DFT results

[r2SCAN] (201) trirutile magnesium antimonate surface: γ_surf = 1.57 J/m²
[r2SCAN] Nb5BaK4O15 (C2/m): K0 = 193 GPa
[r2SCAN] Al3CoY3 (Imm2): K0 = 69 GPa
[r2SCAN+rVV10] Cs2TeOF4 (Cmcm): mass per unit volume = 4.81 g/cm^3, E_compound − E_competing phases = -40 meV atom⁻¹, cohesive energy = 3.82 eV per atom
[r2SCAN] CaGe4O9 (C2): E_form = -2.06 eV per atom
[r2SCAN] TiFe (Pm-3m), (211) surface, no spin: γ_surf = 3.19 J/m²
[r2SCAN+rVV10] (11-4) In4CdSb4Se surface (Cm): γ_surf = 0.53 J/m²
[r2SCAN] (114) AuCu7P8N16 surface (I-4) (remark: may be polar): γ_surf = 1.42 J/m²
[DD-r2SCANH with spin-orbit coupling] MgCu2SiTe3S (Cm): calculated energy gap = 1.74 eV
[r2SCAN+rVV10] TlHP2O7 (P21/c): self-trapping energy of the electron polaron = 0.43 eV, electron polaron level depth (E_CBM − ε_pol) = 1.73 eV
[r2SCAN+rVV10] La5Sb4S (R-3m): E_form = -1.69 eV per atom
[r2SCAN] Nb3N2 (C2/m): mass per unit volume = 8.21 g/cm^3, cohesive energy = 6.79 eV per atom, density of states at the Fermi energy = 0.478 per eV per atom
[r2SCAN+D4] SiSeS (P21/c): modulus of rigidity (G) = 11 GPa, tensile modulus = 27 GPa
[r2SCAN] BeCN2 (I-4m2): E_form = -0.54 eV per atom
[r2SCAN] Pt2Bi3As (P21), no spin: E_form = -0.28 eV per atom
[RPBE] (100) GaPd2Te surface (P21/c) (remark: on (100), next to Ga and Pd): DFT-RPBE energy of side-by-side O2 dissociation products = -0.01 eV
[r2SCAN+U] W2MnLiO8 (C2/c): K0 = 122 GPa
[r2SCAN] Mg3TeSe2 (P-3m1): r2SCAN high-frequency relative permittivity = 6.42
[r2SCAN] Bi31MnO32Se16 (P4mm): mass per unit volume = 9.28 g/cm^3, E_compound − E_competing phases = 11 meV atom⁻¹, cohesive energy = 3.63 eV per atom
[r2SCAN] LuPt2B (P6222), (11-20) surface: γ_surf = 1.84 J/m²
[r2SCAN] ZnTa8Zr7C16 (P-1): average volume per atom = 11.9 A^3/atom
[r2SCAN] RuTa (P4/mmm): average volume per atom = 15.7 A^3/atom; vs experimental value: volume = 15.37 Å³/atom (diffraction)
[r2SCAN] Ni5MgAs2 (P21/m): E_surf for the lowest-energy termination of the most easily formed face = 0.85 J/m², electron work function for the energetically most favorable surface orientation and termination = 4.13 eV
[r2SCAN] (111) antiperovskite ZnMn3N surface (Pm-3m): γ_surf = 1.69 J/m²
[r2SCAN] Sr7Al12ZrO24Se2 (Cm): site magnetic moment (max.) = 0.78 μ_B, saturation magnetization = 0.00 T, E(lowest non-FM order) − E(FM) = -2 meV per magnetic atom
[r2SCAN+U] MgVO3 (Cmcm): surface oxygen vacancy formation energy = 5.33 eV
[rev-vdW-DF2] α-PtO2 (P-3m1): E_form = -0.56 eV per atom; vs experimental value: PtO2 (phase not stated): formation enthalpy = -134 kJ/mol (298 K)
[r2SCAN+rVV10] (11-20) magnesium orthotellurate surface (R-3) (remark: about 0.6 eV more on a face of like energy): electron affinity (semilocal DFT) = 1.75 eV, E_vac − E_VBM (semilocal DFT) = 6.04 eV
[r2SCAN] σ-Al4Ta11: magnetic moment per atom = 0.00 Bohr magnetons per atom
[r2SCAN+rVV10] GaAuK2 (R3m): K0 = 13 GPa
[r2SCAN] In4SnS4 (Pa-3), (111) surface (remark: perhaps lowered by a distortion): γ_surf = 0.61 J/m²
[r2SCAN+rVV10] V3WO20P4 (P2): elongation of the equilibrium crystal habit = 1.07, Wulff shape flatness = 3.58, proportion of the equilibrium particle surface occupied by the dominant facet type = 62 %, area-averaged γ of the equilibrium crystal shape (ECS) = 0.704 J/m², nanoparticle formation energy (size 5 nm) = -2.368 eV per atom, particle sphericity from the Wulff construction = 0.70